Q: What does DFT (LDA) give for Hf2PbBaO6 (P4/mmm, No. 123) ((001)-plane biaxial strain: -3%, cell clamped out of plane)?
A: The calculated bandgap is 3.60 eV.

In the lab, unstrained In2Ba3O6 (tetragonal, I4/mmm) shows a band gap of 2.8 eV (powder).
Task: estimate the DFT-HSE06 result for In2Ba3O6 (I4/mmm, No. 139) (uniaxially strained by +2.4% along [001], zero transverse strain).
Answer: calculated bandgap 2.28 eV